{"compound": "Ag3Br2Cl2", "space_group": "P-1", "method": "r²SCAN+rVV10", "permittivity at 633 nm (ε1)": 1.1, "permittivity at 633 nm (ε2)": 0.34}
{"compound": "WPd2Pt3", "space_group": "P2/m, No. 10", "method": "r2SCAN", "interband ε2 (0.5 eV)": 115, "interband ε2 (0.75 eV)": 77, "interband ε2 (1 eV)": 59, "interband ε2 (1.25 eV)": 45, "interband ε2 (1.5 eV)": 38, "interband ε2 (2 eV)": 33}
{"compound": "Ca3LaNi2", "space_group": "C2/m", "method": "r²SCAN+rVV10", "elastic constant (C46) [GPa]": -6.3}
{"compound": "NaBi2FeO6", "space_group": "R3, No. 146", "method": "HSE06", "sizes of the largest moments within atomic spheres (Fe) [μB]": 4.01, "sizes of the largest moments within atomic spheres (O) [μB]": 0.11}
{"compound": "Rb3PbGe2Cl9", "space_group": "P-3m1, No. 164", "method": "HSE06", "theoretical band gap [eV]": 1.63}
{"compound": "CrMnNi14", "space_group": "P4/mmm, No. 123", "method": "r2SCAN", "site moments (Cr) [μB]": 2.64, "site moments (Mn) [μB]": 3.60}
{"compound": "CaZn2Sn2", "space_group": "C2/m, No. 12", "method": "r2SCAN", "shear modulus [GPa]": 30.1, "Young's modulus [GPa]": 76.4, "Poisson ratio": 0.27, "density [g/cm³]": 5.78, "hydrostatic bulk modulus [GPa]": 54.9, "universal anisotropy index": 0.68}
{"compound": "RbTlGeSeS2", "space_group": "C2/m, No. 12", "method": "r²SCAN with spin–orbit coupling", "valence spin splitting [meV]": 0.00, "valence spin splitting coefficient α [eV Å]": 0.00, "conduction spin splitting [meV]": 0.00, "conduction spin splitting coefficient α [eV Å]": 0.00}
{"compound": "ScHfNi4", "space_group": "F-43m, No. 216", "method": "r2SCAN", "unscreened plasma energy of free electrons [eV]": 3.57, "lowest plasmon [eV]": 14.97, "plasmonic quality −ε1/ε2 at 633 nm": 0.80, "sunlight absorbed by an opaque piece [%]": 34, "daylight through a 10 nm film [%]": 21, "mean interband ε2 from 800 to 2500 nm": 54}
{"compound": "La2Ag4GaAl3", "space_group": "P-4m2, No. 115", "method": "r2SCAN", "volume [Å³/atom]": 21.3}
{"compound": "NaInGeTe4", "space_group": "I-4, No. 82", "method": "HSE06", "theoretical least direct gap [eV]": 1.95, "theoretical band gap with spin-orbit coupling [eV]": 1.32, "theoretical least direct gap with spin-orbit coupling [eV]": 1.83}
{"compound": "Nb4Fe4Si7", "space_group": "I4/mmm, No. 139", "method": "r2SCAN", "electrons per atom (filled shells, Nb 4d)": 4.4, "band centre from the Fermi level (filled shells, Nb 4d) [eV]": -2.76, "electrons per atom (filled shells, Fe 3d)": 7.0, "band centre from the Fermi level (filled shells, Fe 3d) [eV]": -2.53, "electrons per atom (filled shells, Si 3p)": 2.8, "band centre from the Fermi level (filled shells, Si 3p) [eV]": -4.34}
{"compound": "Mg3Au2Ga3", "space_group": "Cmcm, No. 63", "method": "r2SCAN", "states at the Fermi level per eV per atom of its element (Au 5d)": 0.073, "states at the Fermi level per eV per atom of its element (Ga 4s)": 0.052, "states at the Fermi level per eV per atom of its element (Ga 4p)": 0.49}
{"compound": "GdNiSi2", "space_group": "Cmcm, No. 63", "method": "r2SCAN", "states at the Fermi level per eV per atom of its element (Gd 5d)": 0.46, "states at the Fermi level per eV per atom of its element (Gd 4f)": 0.040, "states at the Fermi level per eV per atom of its element (Ni 3d)": 0.32, "states at the Fermi level per eV per atom of its element (Si 3p)": 0.20}
{"compound": "Ni4PtCu15", "space_group": "P4/mmm, No. 123", "method": "r2SCAN", "interband ε2 (0.5 eV)": 25, "interband ε2 (0.75 eV)": 46, "interband ε2 (1 eV)": 41, "interband ε2 (1.25 eV)": 29, "interband ε2 (1.5 eV)": 23, "interband ε2 (2 eV)": 19}
{"compound": "HfZrGa2", "space_group": "I41md", "method": "r2SCAN", "elastic constant (C11) [GPa]": 213, "elastic constant (C12) [GPa]": 93.3, "elastic constant (C13) [GPa]": 65.5, "elastic constant (C33) [GPa]": 284, "elastic constant (C44) [GPa]": 71.1, "elastic constant (C66) [GPa]": 142}
{"compound": "VRhIrPt", "space_group": "Pmmm, No. 47", "method": "r2SCAN", "resistivity times mean free path along worst axis [×10⁻¹⁶ Ω m²]": 8.16, "spin polarisation of current [%]": 16}
{"compound": "K2PrInI6", "space_group": "R3", "method": "r²SCAN+rVV10", "electrons per atom (filled shells, K 3p)": 6.0, "band centre from the valence band top (filled shells, K 3p) [eV]": -13.46, "electrons per atom (filled shells, Pr 5d)": 1.8, "electrons per atom (filled shells, In 5s)": 1.9, "band centre from the valence band top (filled shells, In 5s) [eV]": -2.63, "electrons per atom (filled shells, In 5p)": 1.0}
{"compound": "Ag2HgGeTeSe3", "space_group": "Cm, No. 8", "method": "HSE06 with spin–orbit coupling", "hole mass in the heaviest direction [m_e]": 2.8, "hole density of states mass [m_e]": 0.43, "effective density of valence states at 300 K [per cm³]": 7.1e+18}
{"compound": "Rb2SbB3O8", "space_group": "P21/c, No. 14", "method": "r²SCAN shifted to the HSE06 gap", "onset of direct absorption at 1 per μm [eV]": 5.99, "theoretical onset above band gap [eV]": 0.32, "onset of direct absorption at 10 per μm [eV]": 6.60, "direct absorption at 589 nm [per μm]": 0.00, "efficiency of an ideal solar cell 0.5 μm thick by direct absorption [%]": 0.0}
{"compound": "Co2NiIr2", "space_group": "P-1", "method": "r2SCAN", "volume [Å³/atom]": 12.3}
{"compound": "C19H10BrCl3O", "space_group": "P-1, No. 2", "method": "r²SCAN+rVV10", "distance to the next valence band [eV]": 0.21}
{"compound": "Cr2GeC MAX phase", "method": "r2SCAN", "net moment [μB/atom]": 0.00}
{"compound": "Zr2Rh2In", "space_group": "P4/mbm, No. 127", "method": "r2SCAN", "wavelength (dip in reflectance) [nm]": 670, "reflectance (dip in reflectance) [%]": 49}
{"compound": "RbNaNpCl5", "space_group": "C2/c", "method": "HSE06", "theoretical least direct gap [eV]": 3.70}
{"compound": "Sr10(AsO4)6S", "space_group": "P-3", "method": "r2SCAN", "energy of formation [eV/atom]": -2.52}
{"compound": "Ti2Ir3Zn", "space_group": "P4/mmm, No. 123", "method": "r2SCAN", "volume [Å³/atom]": 14.5}
{"compound": "CsRb2ZnH5", "space_group": "I4/mcm, No. 140", "method": "r2SCAN", "field gradient Vzz (Cs) [×10²¹ V/m²]": -5.31, "field gradient's asymmetry (Cs)": 0.00, "quadrupole coupling size (Cs) [MHz]": 0.441, "highest NQR line (Cs) [MHz]": 0.094, "field gradient Vzz (Rb) [×10²¹ V/m²]": -3.21, "field gradient's asymmetry (Rb)": 0.00}
{"compound": "Sc3InCN", "space_group": "P-3m1, No. 164", "method": "r2SCAN", "permittivity at 633 nm (ε1)": -1.1, "permittivity at 633 nm (ε2)": 13}
{"compound": "GdYO2", "space_group": "R-3m, No. 166", "method": "r2SCAN", "absorption of a small sphere in water (400 to 700 nm) [μm²/μm³]": 37, "absorption of a small sphere in water (700 to 1350 nm) [μm²/μm³]": 7.0}
{"compound": "YMnGe", "space_group": "P4/nmm, No. 129", "method": "r2SCAN", "states at the Fermi level per eV per atom of its element (Y 4d)": 0.33, "states at the Fermi level per eV per atom of its element (Mn 3d)": 0.31, "states at the Fermi level per eV per atom of its element (Ge 4s)": 0.004, "states at the Fermi level per eV per atom of its element (Ge 4p)": 0.041}
{"compound": "Mg2GeO4", "space_group": "Pnma, No. 62", "observed": "shear modulus 72 GPa (olivine, single crystal, 298 K, isotropic average), density 4.029 g/cm³ (olivine, single crystal, 298 K), bulk modulus 124.6 GPa (powder, synchrotron XRD in a diamond-anvil cell)", "method": "r2SCAN", "shear modulus [GPa]": 74.5, "Young's modulus [GPa]": 186, "Poisson ratio": 0.25, "density [g/cm³]": 4.04, "hydrostatic bulk modulus [GPa]": 121, "universal anisotropy index": 0.29}